DFT results

crystal, space group, system, theory, remark, result, lab value
Al5W(10-12) surface, P6322, outer planes as cut: AlW/Al2/AlW/Al2 at depths of 0.0/0.5/1.0/1.5 Å, r2SCAN+rVV10//rev-vdW-DF2, not checked against measurements, surface energy per unit area (at mid-range chemical potentials) 2.62 J/m^2, -
"SiO2(101) (α-cristobalite, 4.9 single silanols/nm²)", -, "band of the C-C stretch of CH bonded to two C and Ru (mixed with the bend of CH bonded to two C and Ru; the lower in wavenumber of 2 such; 2 modes per cell) at the reacting site after the step O-H* + Ru(EtCp)(dmpd) → O-Ru(EtCp)* + Hdmpd (dmpd = 2,4-dimethylpentadienyl), cell area 1.6 nm²", rev-vdW-DF2, not checked against measurements; the product may have lower forms, out-of-plane IR intensity per cell 1.2 km/mol, -
"substrate-free Hf0.5Zr0.5O2 film 5 cation layers thick, cut parallel to the (101) plane of the tetragonal P42/nmc crystal", -, "indices based on a 3.6 × 3.6 × 5.2 Å unit cell, layered Hf/Zr ordering, 1 adsorbed NH3 per face, 45 Å² surface cell", r2SCAN+rVV10, not checked against measurements; it may have no barrier to the lower form; only metastable, "surface stress along the 7.16 Å cell edge (tensile positive) 3.19 N/m; surface stress f⊥ (perpendicular to the 7.16 Å cell edge, positive for tension) 2.66 N/m; shear surface stress along the 7.16 Å cell edge (absolute value) 1.85 N/m", -
low-density a-InGaZnO4 model with ρ = 5.24 g·cm⁻³, -, "O atom (bonded to 2 In, 1 Ga and 1 Zn at 1.87 to 2.27 Å), sample 4, generated by quenching, no defect introduced", HSE06 on r2SCAN geometries, such values missed their lab check; a learned potential made the glass, nuclear quadrupole coupling constant C_Q of ¹⁷O -3.13 MHz, -
"copper (111) surface, bare before adsorption, with 13.7 × 10¹⁴ Cl atoms/cm² adsorbed", -, 0.66 nm² surface cell, r2SCAN+rVV10, "a rebuilt layer, which a real surface needn't reach; from a provisional projection", average Cl-Cu ICOHP for added Cl bonded to 3 Cu (at least one of them more than 0.6 Å above the Cl) -1.37 eV; Cl–Cu bond order ⟨ICOBI⟩ for added Cl with 3-fold Cu coordination and at least one bonded Cu more than 0.6 Å above it 0.18, -
B20 AlPt, P213, -, r2SCAN+rVV10//rev-vdW-DF2, -, formation enthalpy -1.09 eV/atom, formation enthalpy = -199.9 kJ/mol (quoted from the de Boer and Pretorius compilations)
gas-phase reaction CH3CH2NHCH3 → CH3NH2 + C2H4, -, -, PBE0-D3(BJ), the same calculation in ωB97M-V missed its lab check on main-group barriers, "enthalpy of activation at 298 K for a single step 268.3 kJ/mol; transition-state entropy relative to reactants at 298 K and 1 bar, one step -3 J/(mol K)", -
an adlayer of EtCp on Ru(10-11), -, 0.93 nm² cell, r2SCAN+rVV10//rev-vdW-DF2, "not checked against measurements; a forced packing, past saturation", "mean reaction energy per adsorbate for forming the adlayer from CH4(g) and H2(g), at 4.3 nm⁻² 6.53 eV", -
otherwise clean AlAs(110), -, "reaction Ga(CH3)2* → GaCH3* + CH3(g) (desorption of a radical) at a surface As atom, 1.36 nm² cell", r2SCAN+rVV10, not checked against measurements; includes a rearrangement of the surface, energy of desorption 2.67 eV, -
amorphous In-Ga-Zn-O (In:Ga:Zn = 3:1:2), -, "Zn atom (bonded to 4 O at 1.93 to 2.14 Å), sample 6, generated by quenching, no defect introduced", r2SCAN with semicore states, such values missed their lab check; a learned potential made the glass, zinc-67 quadrupolar coupling C_Q 31.8 MHz, -
gas-phase dissociative ionization e⁻ + AsH2(OMe) → AsH2⁺ + OCH3 + 2 e⁻, -, -, CCSD(T)//ωB97X-D3(BJ), not checked against measurements, thermodynamic energy threshold E_thr at 0 K 12.22 eV, -
clean (001) face of TiSi2 in the C54 structure, -, "I atom (bonded to Hf, and to Ti of the surface; one of 4 alike) of intact adsorbed HfI4, coverage = 0.64/nm2", r2SCAN+rVV10, "the thin slab distorts; the surface is metastable, as it has a lower form", bond length d(I-Hf) 3.06 Å; r(I_ads–Ti_surf) 2.94 Å; height relative to the topmost heavy atom of the surface before adsorption 2.8 Å, -